First-principles data

FeLuMn₆O₁₂ (C2/m, monoclinic) | r²SCAN | net moment: 1.36 μB per atom
Na₂O₄ScTi (P2/m, monoclinic) | optPBE-vdW | net moment: 0.12 μB per atom
Al₃Co₃Ni₂Ti₂ (P4mm, tetragonal) | MS0 | net moment: 0.39 μB per atom
CoMn₂Pb₃ (Cmmm, orthorhombic) | r²SCAN | net moment: 1.55 μB per atom
NbO₆TaV (P4₂nm, tetragonal), ferromagnetic | HSE06 | net moment: 0.33 μB per atom
BiFeO₄ (I4₁/a, tetragonal), at 6 GPa | PBEsol | net moment: 0.50 μB per atom
Ni₃O₄Sr (Cmmm, orthorhombic) | r²SCAN | net moment: 0.25 μB per atom
MnPd₆Ta (P4/mmm, tetragonal) | r²SCAN | net moment: 0.58 μB per atom
Co6Pd2Sn3Sb (Pmm2) | LDA | net moment: 0.35 μB per atom
Al₃CoCu₂ (P4/mmm, tetragonal) | v2-sregTM | net moment: 0.12 μB per atom
AuCr₂Ni (P4/mmm, tetragonal), ε_[110] = +2.4%, uniaxial | WC | net moment: 0.00 μB per atom
MnPt3 (P4/mmm) | WC (remark: not the ground state) | net moment: 0.91 μB per atom [expt.: MnPt3 (Pm-3m): saturation moment per atom = 1.01 μB]